Calculations on PdPtSiGe (space group Pmc21) with PBEsol yield an atomic volume of 15.4 Å³ per atom.

Calculations on silicon(IV) oxide (space group Pna21) with non-SCC DFTB (tight binding) yield an atomic volume of 13.9 Å³ per atom. When SiO2 (P3221) is measured, the volume is 12.57 Å³/atom (diffraction).

Calculations on BaCaF2Cl2 (space group Imma) with PET-MAD-S 1.6 (machine-learned potential) yield an atomic volume of 20.9 Å³ per atom.

With r²SCAN, we obtain for Cd2HgZn2Te5 (space group Cm) an atomic volume of 32.5 Å³ per atom.